Simulation summary

PET-OMAD-S (machine-learned potential) run on La2WO6 [Ccce] finished: average volume per atom = 15.6 Å³ per atom [experiment: La2WO6 (Pmn21): volume = 15.04 Å³/atom (298 K, diffraction)]